DFT results

crystal; symmetry; system; functional; remark; result; experiment
AsSe; Cmc21, no. 36; pressurized to 4.5 GPa; r²SCAN+D3(BJ); -; V/N 20.8 Å³/atom; AsSe (P21/c) at ambient pressure: volume = 26.63 Å³/atom (diffraction)
Co2Pt7; P-31m; on the lattice of Rh2Pt7; PBEsol; -; "density of states N(E) averaged over approximately EF ± 0.2 eV 1.210 states/eV per atom; spin polarization around the Fermi energy -38.14 %; highest spin magnetic moment among all atomic sites 2.095 Bohr magnetons"; -
Cs2VBr4I2; I4/mmm, no. 139; -; r2SCAN; -; formation energy -1.51 eV per atom; -
TaSbRh6; P4/mmm, no. 123; -3.6% strain along [110], no Poisson relaxation; HSE06; -; "density of states N(E) averaged over approximately EF ± 0.2 eV 0.395 states/eV per atom; strain energy per atom 32.00 meV/atom; uniaxial stress σ (positive in tension) -20.92 GPa"; -
Pt6InSb; P4/mmm, no. 123; cell parameters taken from Ni6InSb; r2SCAN; -; density of states N(E) averaged over approximately EF ± 0.2 eV 0.252 states/eV per atom; -
Hf4TiCr; Amm2, no. 38; -; PBEsol; -; V/N 19.0 Å³/atom; -
CoNi3SiGe; P3m1, no. 156; -; MS2; doubtful: it includes the strain energy of another functional's geometry; formation energy -0.32 eV per atom; -
TiMoNi2Al4; Pmm2, no. 25; -; rev-vdW-DF2; -; V/N 13.9 Å³/atom; -